DFT results

Formula & Symmetry & Case & Functional & Remark & Result & experiment \\
\hline
Sn$_2$PbRb$_2$Se$_4$ & No. 12 & - & SOGGA11-X & - & calculated lowest direct bandgap 2.607 eV & - \\
ZrSc$_2$Cd & No. 123 & - & SevenNet-l3i5 (machine-learned potential) & - & E$_{form}$ -0.1 eV atom⁻¹ & - \\
W$_8$Ta$_2$Hf & No. 12 & - & PET-MAD-S 1.6 (machine-learned potential) & - & lowest optical phonon frequency at Γ (imaginary shown as negative) 94.62 cm⁻¹ & - \\
Ge$_2$Bi$_2$Te$_5$ & No. 1 & P1 order with 56% unlike pairs & PBEsol & - & E$_{form}$ -0.1 eV atom⁻¹ & Ge2Bi2Te5 (P-3m1): formation enthalpy = -210 kJ/mol, or -0.2418 eV/atom (powder, 298 K, EMF of concentration cells) \\
arsenic trisulfide (As$_2$S$_3$) & No. 2 & +2% biaxial strain in the (001) plane, other dimensions held & GLLB-SC & - & calculated electronic band gap 3.2 eV & unstrained As2S3 (amorphous): optical gap = 2.28 eV (300 K, photon energy where absorption coefficient is 100 cm-1, optical absorption) \\
B$_4$NAsSb$_2$ & No. 38 & - & LDA & - & calculated electronic band gap 0.0 eV & - \\
Mn$_2$GeCl$_6$ & No. 12 & - & r²SCAN & doubtful & electron band mass 1.73 m_0 & - \\
indium antimonide (InSb) & No. 63 & -0.5% biaxial strain in the (010) plane & r²SCAN & - & density of states within about 0.4 eV of the Fermi energy 0.372 states/eV per atom; E$_{strained}$ − E$_{unstrained}$ 0.359 meV/atom; average in-plane normal stress (+ tensile, − compressive) -0.441 GPa & - \\